DFT results

Q: What does hybrid DFT (HSE06) give for LuAP (LuAlO3) (Pnma)?
A: The theoretical least direct gap is 7.74 eV and the density is 8.36 g/cm³.
When LuAlO3 (Pnma) is measured, the density is 8.3 g/cm³ (perovskite, single crystal, Ce-activated).

Q: What does hybrid DFT (HSE06) give for AgIn5Se8 (P-42m)?
A: The theoretical least direct gap is 1.27 eV.
When it is measured, the band gap is 1.1 eV (polycrystal, UV-vis absorption edge).

Task: estimate the hybrid DFT (HSE06) result for NaClF2 (R-3m).
Answer: theoretical least direct gap 4.23 eV

Task: estimate the hybrid DFT (HSE06) result for ordered Sn0.25Si0.75S2 (P-4).
Answer: theoretical least direct gap 3.63 eV

Task: estimate the DFT (r2SCAN) result for Rb2CrW2O8 (C2/m).
Answer: theoretical least direct gap 2.32 eV

Task: estimate the hybrid DFT (HSE06) result for TlScS2 (R3m).
Answer: theoretical least direct gap 2.81 eV, density 5.57 g/cm³ and energy above competing phases 13 meV/atom

Task: estimate the DFT (r2SCAN) result for iron dioxide (FeO2) (P42/mnm).
Answer: theoretical least direct gap 1.21 eV

Task: estimate the hybrid DFT (HSE06) result for RbCo2O3(TeO3) (R3).
Answer: theoretical least direct gap 1.92 eV

Task: estimate the DFT-PBE result for Ge5B2O13 (C2).
Answer: theoretical least direct gap 4.09 eV

Q: What does DFT (r2SCAN) give for KBa2Ta3O10 (Amm2)?
A: The theoretical least direct gap is 2.21 eV.

Task: estimate the hybrid DFT (HSE06) result for bismuth(III) oxide (Bi2O3) (Cmc21).
Answer: theoretical least direct gap 3.06 eV
In the lab, Bi2O3 (β, tetragonal, P-421c) shows a band gap of 2.58 eV.

Q: What does DFT-PBEsol give for double perovskite Ba2ScTaO6 (Fm-3m)?
A: The theoretical least direct gap is 3.11 eV.
When Ba2ScTaO6 (Fm-3m) is measured, the band gap is 4.66 eV (powder, diffuse reflectance).

Task: estimate the hybrid DFT (HSE06) result for Tl2Ag3InTe4 (P42/mcm).
Answer: theoretical least direct gap 0.37 eV

Q: What does r²SCAN0 give for cesium fluorosilicate (Cs2SiF6) (P-3m1)?
A: The theoretical least direct gap is 10.87 eV and the density is 4.37 g/cm³.

Q: What does hybrid DFT (HSE06) give for Tl3ScF6 (R-3c)?
A: The theoretical least direct gap is 5.33 eV.

Task: estimate the r²SCANh result for lutetium trifluoride (LuF3) (Cmcm).
Answer: theoretical least direct gap 9.83 eV, density 8.50 g/cm³ and energy above competing phases 33 meV/atom
When LuF3 (Pnma) is measured, the density is 8.44 g/cm³.